First-principles data

beta-KrF2 by HSE06+D3 => calculated band gap 5.26 eV
TiTaNbN3 (space group P3m1) by LDA => calculated band gap 0.00 eV
NbPt2Se5Te (space group P3m1) by r2SCAN+rVV10 => calculated band gap 0.00 eV
CdGeTeO6 (space group P312, no. 149) by B1WC => calculated band gap 3.47 eV
BaFePtP2 (space group F222, no. 22), ε_[110] = -4.5%, uniaxial by HSE12 => calculated band gap 0.00 eV
Fe6BSi2 (space group P-62m, no. 189), biaxial ε_∥ = -1.5%, (0001) plane by HSE06 => calculated band gap 0.00 eV
BaPdSn2 (space group Cmcm, no. 63) by HSE06 => calculated band gap 0.00 eV
Sn4SSe2Te (space group P4/mmm, no. 123) by HSE06 => calculated band gap 0.00 eV
SnTiF6 (space group Fm-3m, no. 225) by LDA => calculated band gap 2.68 eV
TiC (space group P-6m2, no. 187), lattice parameters set to WC values by GW (G0W0 from PBE) => calculated band gap 0.00 eV
Mo4AuGeC2 (space group P-6m2, no. 187), ε_[11-20] = -0.8%, uniaxial by HSE06 => calculated band gap 0.00 eV
C4Cl4S3 (space group P-1, no. 2), at a pressure of 3 GPa by EV93 => calculated band gap 1.89 eV
SnSi4CGe4 (space group I-4m2), +6.75% shear strain between [110] and [001] by TM => calculated band gap 0.00 eV
Ir7Al (space group I4/mmm, no. 139) by HSE06 => calculated band gap 0.00 eV
RbCdCl2Br (space group P4/mmm, no. 123), ε_[001] = +1%, uniaxial by EV93 => calculated band gap 2.05 eV
HgCdSeTe (space group P-4m2, no. 115), lattice parameters set to HgZnSeTe values by LAK => calculated band gap 0.52 eV
Bi2Si3O9 (space group P6_3/m, no. 176), biaxial ε_∥ = +0.75%, (10-10) plane by HSE06 => calculated band gap 5.07 eV
SnInBiTe4, two-dimensional crystal, ε_xx = +3%, other strain components zero, x ∥ shortest lattice vector by HSEsol => calculated band gap 0.77 eV
NaSrHfNbO6 (space group F-43m, no. 216), biaxial ε_∥ = +3%, (001) plane by PBE0@PBE => calculated band gap 4.93 eV
Ti2Mo2SSe7 (space group P3m1) by SOGGA => calculated band gap 0.00 eV
Hf5Mn4Fe (space group P4/mmm, no. 123) by HISS (remark: doubtful: it relaxed to a cell whose proportions differ from the given one's by over 8%) => calculated band gap 0.00 eV
Sr2CaGa2As4 (space group C2/m, no. 12) by r²SCAN (remark: doubtful: the gap is so narrow that the bands may be crossed or inverted) => calculated band gap 0.09 eV
HgSe (space group P6_3/mmc, no. 194) by HSE06 => calculated band gap 0.00 eV [lab value: HgSe (F-43m): band gap 0.0 eV (zero-gap material)]
Al8P5As3 (space group Amm2, no. 38), Amm2-ordered, unlike-pair fraction 38% by r²SCAN => calculated band gap 1.75 eV
GaSb5Te9 (space group P3m1, no. 156) by LDA => calculated band gap 0.00 eV
RuCoCuAl (space group P4mm, no. 99) by MVS => calculated band gap 0.00 eV
WIrNi4 (space group F-43m, no. 216), -1.5% biaxial strain in (001), no Poisson relaxation by r²SCAN => calculated band gap 0.00 eV
LiGa3 (space group Cmmm) by r2SCAN-L => calculated band gap 0.00 eV
B20 PtAl (space group P2_13, no. 198) by vdW-DF3-opt1 => calculated band gap 0.00 eV [lab value: band gap 0 eV (cubic chiral B20 (FeSi type), metallic, no gap)]
K2H2Te (space group C2/c, no. 15) by GW (G0W0 from r2SCAN) => calculated band gap 5.26 eV
C14H10N4O4 (space group P-1), at 2 GPa by DD-r2SCANH => calculated band gap 5.97 eV
MnN (space group I4/mmm), +2% biaxial strain in the (001) plane, other dimensions held by HSE12 => calculated band gap 0.00 eV